Computed values

Crystal, Symmetry, Case, Functional, Remark, Result, measured
LiNbO3-type FeScO3, -, -, Boltzmann equation in r²SCAN+U, without scattering by spins, "lattice thermal conductivity anisotropy κ_max/κ_min at 300 K (r2SCAN+U, BTE) 1.01; minimum over directions of the lattice thermal conductivity κ_l at 300 K from Boltzmann transport using r2SCAN with a Hubbard U correction 12.10 W m-1 K-1; average lattice thermal conductivity at 300 K (r2SCAN+U) 12.2 W m-1 K-1", -
Y2MgTe4, "Fd-3m, No. 227", "bands: hse06, direction: fastest, kelvin: 300, field: 100, length: 50, mass: 0.5", "ensemble Monte Carlo (on r²SCAN's valleys corrected by HSE06, with an input set by hand)", with an input chosen by hand, "average electron velocity over the first 50 nm at 100 kV/cm 0.55 10⁷ cm/s; longitudinal electron mobility (∥ E, Monte Carlo) 66 cm²/(V s)", -
Sc2ZrN3, "Immm, No. 71", -, r2SCAN, -, rms Fermi velocity 8.31 10⁵ m/s; ω_p (E ∥ a) 5.21 eV; ω_p (E ∥ b) 5.73 eV; plasma frequency ω_p along c 5.43 eV, -
Sc5In2O2(010) slab, "Imma, No. 74", -, r2SCAN, -, E_surf 1.02 J/m2, -
MgZr2Cu, P4mm, -, r2SCAN, -, net magnetic moment μ 0.00 μB per atom, -
Ca2NdTaO6, "Pc, No. 7", -, a fit to the RPA's screening (on r²SCAN's bands), -, range-separation parameter of the model dielectric function 1.41 Å⁻¹, -
In2TeS2, I41md, -, r²SCAN+rVV10, -, static ε_r 8.3, -
MgAl2SiN4, "Pmn2_1, No. 31", temperature: 300, "Boltzmann equation in PET-MAD, on a structure that the potential relaxed and DFT didn't", -, "mean LTC at 300 K (phonon Boltzmann equation, machine-learned force field) 92.76 W m-1 K-1; phonon thermal conductivity in the direction of highest conductivity at 300 K from Boltzmann transport calculations with an ML potential 95.07 W m-1 K-1; min. principal κ_L (300 K, BTE, MLIP) 88.39 W m-1 K-1; κ_ph anisotropy ratio (max/min, 300 K, MLFF + BTE) 1.08; isotropic average of κ_l at 300 K in the absence of isotopic disorder (MLFF-based Boltzmann transport calculation) 96.62 W m-1 K-1; MLIP-BTE average phonon linewidth normalized by frequency at 300 K 0.31 %", -
neodymium zirconate, "Fd-3m, No. 227", -, Boltzmann equation in r²SCAN, -, "r2SCAN BTE coherent share of κ_lat at 300 K 36.26 %; κ_L anisotropy (max/min) at 300 K from the r²SCAN phonon BTE 1.00; lowest directional κ_L at 300 K (r2SCAN, phonon BTE) 1.61 W m-1 K-1; ⟨Γ/ω⟩ (phonon BTE, r2SCAN, 300 K) 7.90 %; mean phonon thermal conductivity at 300 K calculated with the r2SCAN functional 1.61 W m-1 K-1", thermal conductivity = 1.6 W/(m K)
C15 LuFe2, Fd-3m, "j: 1.1, double counting: fixed, bands: r2scan, kelvin: 600", r²SCAN+DMFT at 600 K with J = 1.1 eV and a fixed double counting, -, resistivity change with the assumed scattering rate scaled by 0.1 5 %; electronic thermal conductivity κ_e in the paramagnetic state at 600 K from DMFT 11.4 W m-1 K-1, -
Sr4Cd3Si5(0001) slab, "P-6m2, No. 187", -, r2SCAN, -, E_surf 0.91 J/m2, -
ordered Sr0.5Ca1.5LaSbO6, "P1, No. 1", -, r²SCANh, without LO-TO splitting, top zone-centre optical mode 700 1/cm, -
HfTi2Ge, Cmcm, -, r2SCAN, -, crystallographic density D_x 8.14 g/cm^3; formation energy ΔE_cp relative to the most competing phases -1 meV per atom; energy of cohesion 5.46 eV/atom; DOS at the Fermi level 0.69 per eV per atom, -
Rh2IrTe6, "C2/m, No. 12", -, "r²SCAN, for the best-conducting or the mean polarisation", above a zero of ε1 at 0.29 eV that is too damped to count, lowest plasmon energy for the electric field along the most conductive direction or averaged over directions 18.98 eV, -
Na2MgZr(PO4)2(SO4), "Cc, No. 9", -, r²SCAN+rVV10, -, elastic shear modulus 45 GPa; modulus of elasticity 114 GPa, -
beta-vanadium pentoxide, "P2_1/m, No. 11", -, HSE06+D3, -, V/N 11.1 Å^3/atom, "V2O5 (Pmmn): volume = 12.80 Å³/atom (292 K, diffraction)"